Calculated properties

When B2 ScIr (Pm-3m) is calculated with revTPSS, the atomic volume is 16.3 Å^3/atom. Experiment gives it a volume of 16.48 Å³/atom (diffraction).

We ran r2SCAN+rVV10 on the Na4UO5(001) surface (I4/m, no. 87) and found that its specific surface energy is 0.71 J/m^2.